Computed values

## bismuth trisulfide (Bi2S3) (P31c, no. 159), (0001) in-plane biaxial strain of -0.8%
DFT (PBEsol) results
V/N: 24.5 Å3/atom
observed: unstrained Bi2S3 (Pnma): volume = 25.36 Å³/atom (diffraction)

## Ga4In3P4As3 (R3m, no. 160), (0001) in-plane biaxial strain of -4.5%
DFT (r2SCAN) results
V/N: 22.1 Å3/atom

## NaAgTa2N4 (P1), at 2 GPa
CHGNet 0.3.0 (machine-learned potential) results
V/N: 15.4 Å3/atom

## hafnium(IV) selenide (HfSe2) (R-3m, no. 166)
r2SCAN+D3(BJ) results
V/N: 25.7 Å3/atom